Calculated properties

Calculations on 2H graphite (C) (+1% biaxial strain in the (0001) plane, other dimensions held) with optB88-vdW yield an energy relative to the unstrained cell of 6.369 meV/atom and a mean in-plane stress, positive in tension of 11.41 GPa. With DFT-PBE, we obtain for NiYO3 (space group Pm-3m) (at 3 GPa) a calculated band gap of 0.00 eV. With EDIP (force field), we obtain for SiC (space group P3m1) (+1.5% biaxial strain in the (0001) plane, other dimensions held) an energy relative to the unstrained cell of 8.163 meV/atom and a mean in-plane stress, positive in tension of 8.251 GPa. Calculations on Tl4Pt (space group Im-3m) (at 1 GPa) with DFT-r2SCAN yield a lattice constant a of 6.583 Å, a density of 11.79 g/cm³, a mean distance to the nearest neighbour of 2.850 Å, a shortest distance from Tl to its first shell of neighbours of 2.850 Å, a longest distance from Tl to its first shell of neighbours of 2.850 Å and a change in volume of -2.385 %. With rev-vdW-DF2, we obtain for GeS (space group Cmcm) an electron effective mass of 0.27 electron masses. With DFT-PBEsol, we obtain for AlGaPAs (space group Pmm2) a static dielectric constant of 12.5. Calculations on hexagonal GaN (-2% uniaxial strain along [0001]) with DFT-PBEsol yield a lowest optical phonon at the zone centre (negative if imaginary) of 138.5 cm⁻¹, a mean electronic relative permittivity of 5.759 and a long-wavelength refractive index (mean over directions) of 2.400. As measured, unstrained GaN (P63mc) has an electronic permittivity of 5.35. As measured, unstrained GaN (hexagonal, P63mc) has a refractive index of 2.4. Calculations on a sheet of HgGaSSe (+1% biaxial strain in its plane) with DFT-PBE yield a density of states within about 0.2 eV of the Fermi level of 0.428 states/eV per atom, an energy relative to the unstrained cell of 1.181 meV/atom and a mean in-plane stress, positive in tension of 0.773 N/m. With DFT (LDA), we obtain for Ni2RuGe6 (space group P-3m1) (remark: doubtful) a density of states within about 0.2 eV of the Fermi level of 0.420 states/eV per atom. With TPSS, we obtain for fcc Fe (space group Fm-3m) (remark: not the ground state) a density of states within about 0.2 eV of the Fermi level of 1.092 states/eV per atom, a mean Fermi velocity of 3.128 10⁵ m/s, a spin polarisation near the Fermi level of -54.67 % and a largest spin moment on one atom of 2.561 μB. When it is measured, the ordered moment is 0.7 μB (fcc, for Fe, metastable fcc phase). Calculations on TaLa3O7 (space group Cmmm) (-1% biaxial strain in the (001) plane) with DFT-PBE yield a longest distance from Ta to its first shell of neighbours of 2.014 Å and a strain normal to the (001) plane of 0.622 %. With DFT-PBE, we obtain for InTaScC (space group P3m1) (P3m1 order with 17% unlike pairs) a formation energy of -0.54 eV per atom. With DFT-r2SCAN, we obtain for HfSi3C4 (space group P3m1) (at 5 GPa) a change in volume of -2.379 %. Calculations on AlCuOSe (space group R3m) with DFT-PBE yield a volume of 15.8 Å³ per atom. With PET-MAD-S 1.6 (machine-learned potential), we obtain for GeIn2S2Te2 (space group I-4m2) (remark: without LO-TO splitting) a highest zone-center phonon of 237 cm⁻¹. With optB88-vdW, we obtain for Zn3HgS3Se (space group P3m1) an electron effective mass of 0.09 electron masses. With DFT-PBE, we obtain for K6NiBi3Sb2 (space group Pmmn) a lattice constant a of 5.539 Å, a lattice constant b of 14.72 Å and a lattice constant c of 11.82 Å. With DFT-r2SCAN, we obtain for Sn2ZnNa6 (space group C2/m) a lattice constant a of 10.01 Å, a lattice constant b of 5.448 Å, a lattice constant c of 9.298 Å, a density of 2.914 g/cm³, a mean distance to the nearest neighbour of 2.965 Å and a β of the conventional cell of 98.07 °. When Sn2ZnNa6 (C2/m) is measured, a = 10.077, b = 5.473, c = 9.316 Å (single crystal, 293 K, single-crystal X-ray diffraction, on the paper's own axes). Calculations on rock salt SnSe (space group Fm-3m) with rev-vdW-DF2 yield a formation energy of -0.48 eV per atom. In the lab, SnSe (Pnma) shows a formation enthalpy of -89.96 kJ/mol. Calculations on Ge5Si11 (space group Pm) (-1% biaxial strain in the (001) plane) with DFT-r2SCAN yield a longest distance from Ge to its first shell of neighbours of 2.409 Å and a strain normal to the (001) plane of 0.374 %. With DFT-r2SCAN, we obtain for RbPbI2Br (space group P4/mmm) (remark: doubtful: it includes the strain energy of another functional's geometry) a formation energy of -1.32 eV per atom. With DFT-PBE, we obtain for LiAuTa2O6 (space group R3) an electron effective mass of 0.76 electron masses. Calculations on W2Nb2S7Se (space group P3m1) (-1.5% uniaxial strain along [1-100]) with PBE+D3(BJ) yield a mean transverse strain of 0.297 %. Calculations on Cd5Pt5Sr2 (space group Amm2) with PET-OMAD-S (machine-learned potential) yield a formation energy of -0.47 eV per atom. Calculations on TiSi7C8 (space group P3m1) (-4.5% biaxial strain in the (0001) plane) with PBE0 yield a calculated smallest direct gap of 2.857 eV. Calculations on 1T-TaSe2 (-1.5% biaxial strain in the (0001) plane) with DFT (LDA) (remark: without LO-TO splitting) yield a highest zone-center phonon of 277 cm⁻¹. Calculations on cubic K2SiF6 (space group Fm-3m) (-0.8% uniaxial strain along [001]) with DFT-PBE (remark: without LO-TO splitting) yield a highest zone-center phonon of 701 cm⁻¹. Experiment gives unstrained K2SiF6 (Fm-3m) a highest zone-centre phonon of 740 cm⁻¹ (powder, infrared absorption in Nujol mull). With DFT-PBE, we obtain for Sn3Si5 (space group C2/c) (-3.6% uniaxial strain along [100], other dimensions held) a mean distance to the nearest neighbour of 2.427 Å, a shortest distance from Si to its first shell of neighbours of 2.329 Å and a longest distance from Si to its first shell of neighbours of 2.616 Å. Calculations on a sheet of SnPbI6 (+1.2% biaxial strain in its plane) with GLLB-SC yield a hole mass (harmonic mean over directions) of 1.486 m_e. With DFT-PBEsol, we obtain for forsterite (Mg2SiO4) (at 6 GPa) a volume of 9.9 Å³ per atom. When Mg2SiO4 (Pnma) at ambient pressure is measured, the volume is 10.37 Å³/atom (diffraction). With DFT-HSE06, we obtain for a sheet of ZnO an ionization energy of 5.23 eV. Calculations on HfNCl (space group R-3m) with PBE+D3(BJ) yield a hole mass (harmonic mean over directions) of 1.004 m_e.